Hf<sub>2</sub>GeSiO<sub>8</sub> (I-4, no. 82), +1.6% biaxial strain parallel to (001), zero out-of-plane strain by PBEsol (remark: doubtful) -> elastic strain energy 9.236 meV/atom
wurtzite cadmium selenide (P6<sub>3</sub>mc, no. 186) by PBEsol -> volume 28.2 A^3/atom [experimental value: volume 28.05 Å³/atom (diffraction)]
TaGa2 (P6/mmm) by SCAN -> mean density of states in a window of roughly ±0.2 eV centred on E<sub>F</sub> 0.486 states/eV per atom, average band velocity magnitude at E<sub>F</sub> 4.726 10⁵ m/s
SnSi11 (Cm) by PBE -> density 2.751 g/cm^3, mean nearest-neighbor separation 2.378 Å, lattice constant a 13.04 Å, unit-cell parameter b 3.929 Å, lattice constant c 11.14 Å, cell angle beta (conventional cell) 115.3 degrees
WReSe<sub>3</sub>Te (P3m1, no. 156) by rev-vdW-DF2 -> elastic constant C<sub>33</sub> 48.09 GPa, elastic constant C<sub>44</sub> 12.98 GPa, Voigt-Reuss-Hill Poisson ratio ν<sub>VRH</sub> 0.235
sodium germanate (Cmc2<sub>1</sub>, no. 36) by HSE06@PBE -> calculated band gap 4.85 eV
SrCdF4 (P4/mmm) by PBEsol -> volume 14.4 A^3/atom
Pd4GeSi (C2/m), on the lattice of Ni4GeSi by PBE -> mean nearest-neighbor separation 2.359 Å, average Pd-site bond length (first coordination sphere) 2.565 Å
ZrTiSi4 (Amm2), +3% biaxial strain in the (001) plane, other dimensions held by r2SCAN -> mean density of states in a window of roughly ±0.2 eV centred on E<sub>F</sub> 0.240 states/eV per atom
γ-silicon nitride, -1.2% equibiaxial strain in (001) by PET-OMat-S+D3(BJ) (machine-learned potential) -> volume 8.1 A^3/atom [experimental value: unstrained Si3N4 (P63/m): volume 10.40 Å³/atom (295 K, diffraction)]
ordered MgS<sub>0.75</sub>Te<sub>0.25</sub> (P3m1, no. 156) by AM05 -> conduction-band effective mass 0.25 mₑ
Al4HfZrC5 (R3m) by r2SCAN -> volume 11.9 A^3/atom
LaSb<sub>5</sub>O<sub>12</sub> (R-3m, no. 166), +1.2% equibiaxial strain in (0001) by HSEsol -> calculated direct band gap 4.513 eV
Ag<sub>2</sub>InSn (P3m1, no. 156), +1.6% equibiaxial strain in (0001) by PET-MAD-S 1.6 (machine-learned potential) -> elastic strain energy 2.650 meV/atom, ⟨σ<sub>∥</sub>⟩ (tension positive) 1.151 GPa
hexagonal lanthanum oxide (P-3m1, no. 164), -2.4% biaxial strain parallel to (0001), zero out-of-plane strain by PBEsol (remark: without LO-TO splitting) -> highest Γ-point phonon frequency 458 cm⁻¹ [experimental value: unstrained La2O3 (P-3m1): highest zone-centre phonon 408 cm⁻¹ (single crystal, Raman spectroscopy)]
ordered Ta<sub>0.5</sub>Nb<sub>0.5</sub>C (Cm, no. 8), uniaxially strained by -0.5% along [001] by PBEsol -> longest C bond length in the first coordination shell 2.236 Å, mean transverse normal strain 0.127 %
PbZrO3 (P4mm), +3.6% biaxial strain in the (100) plane, other dimensions held by r2SCAN (remark: doubtful) -> hole effective mass m<sub>h</sub>* harmonically averaged over directions 0.674 mₑ
Hf<sub>2</sub>Au (I4/mmm, no. 139) by LDA -> formation energy per atom -0.46 eV per atom
KLaZr2O6 (Pmm2) by r2SCAN -> volume 14.2 A^3/atom
Al<sub>6</sub>P<sub>5</sub>As (C222, no. 21) by PBE0@PBE -> calculated band gap 2.78 eV
CaSrSn<sub>2</sub>O<sub>6</sub> (P4/mmm, no. 123), under an applied pressure of 12 GPa by PBEsol -> conduction-band effective mass 0.25 mₑ
AgInI<sub>2</sub>, 2D slab, uniaxially strained by -1.6% along a shortest lattice vector by PBE (remark: doubtful) -> hole effective mass m<sub>h</sub>* harmonically averaged over directions 0.855 mₑ
HgZnSSe (P3m1, no. 156), -3.6% equibiaxial strain in (10-10) by PBEsol -> lattice constant c 19.49 Å, density 6.762 g/cm^3, mean nearest-neighbor separation 2.427 Å, distance from selenium to the closest atom in its first coordination shell 2.411 Å, longest Se bond length in the first coordination shell 2.595 Å, strain perpendicular to the (10-10) plane 4.120 %
InGaSSe (P-6m2, no. 187), under an applied pressure of 6 GPa by PBE+D3(BJ) -> calculated band gap 0.87 eV